DFT results

GGA-PBEsol run on HfSi₃O₈ in C2/m, [010], [100] shear strain component = +1.5% finished: mean nearest-neighbour (NN) spacing = 1.807 Å, minimum first-shell coordination distance d_min of O = 1.753 Å, maximum first-shell bond length around oxygen = 1.908 Å
PBE0@PBE run on SiZrO₄ in I-4m2, under biaxial strain of -3.6% in the (001) plane finished: calculated VBM–CBM gap = 5.74 eV; vs experimental value: unstrained SiZrO4 (I41/amd): band gap 7.1 eV (estimate from synchrotron-excited luminescence spectra)
GGA-PBEsol run on MnS₂ in Pnnm, uniaxially strained by -1.5% along [100] finished: maximum first-shell bond length around sulfur = 2.304 Å, mean transverse strain ε_trans = 0.417 %
GGA-PBEsol run on LaHg₂ in P6/mmm finished: mass per unit volume = 11.81 g cm⁻³, mean nearest-neighbour (NN) spacing = 3.048 Å, unit-cell parameter a = 4.995 Å, c-axis lattice parameter = 3.514 Å, average Hg-site bond length (3 nearest neighbors) = 2.884 Å; vs experimental value: a = 4.948, c = 3.633 Å (AlB2 type, structure type tentative, X-ray diffraction)
GGA-PBEsol run on MgAg₂Al in Fm-3m finished: mean density of states in a window of roughly ±0.2 eV centred on EF = 0.207 states/eV per atom, mean carrier speed at the Fermi energy = 13.13 10⁵ m/s
r²SCAN run on ZnSnBr₆, two-dimensional (2D) nanosheet finished: electron affinity = 5.18 eV
optB86b-vdW run on BaSrFeBiO₆ in F-43m, under an applied pressure of 4 GPa (remark: not the ground state) finished: maximum local spin moment = 2.409 μ_B
revTPSS run on Si finished: average volume per atom = 20.1 Å^3/atom; vs experimental value: volume 20.02 Å³/atom (298 K, diffraction)
GGA-PBEsol run on Sr₃Ru₂SnO₉ in Cmmm, under biaxial strain of +1.5% in the (001) plane finished: calculated VBM–CBM gap = 0.00 eV
GGA-PBE run on MgFeO₂ in Pmmm, under biaxial strain of -0.5% in the (001) plane finished: average volume per atom = 9.8 Å^3/atom
GGA-PBE run on LaNiSnH2 in P63/mmc, +1.5% uniaxial strain along [0001] finished: unit-cell parameter a = 4.430 Å, c-axis lattice parameter = 8.862 Å, mass per unit volume = 7.019 g cm⁻³, mean nearest-neighbour (NN) spacing = 1.998 Å, minimum first-shell coordination distance d_min of H = 1.601 Å, maximum first-shell bond length around hydrogen = 1.601 Å
MACE-MPA-0 (machine-learned potential) run on ScGaMgO₄ in R3m finished: elastic stiffness constant C44 = 68.97 GPa, Voigt-Reuss-Hill Poisson ratio ν_VRH = 0.318, vL (polycrystal) = 7.571 km s⁻¹, transverse elastic wave velocity in the polycrystal = 3.911 km s⁻¹, θD^el = 575.8 K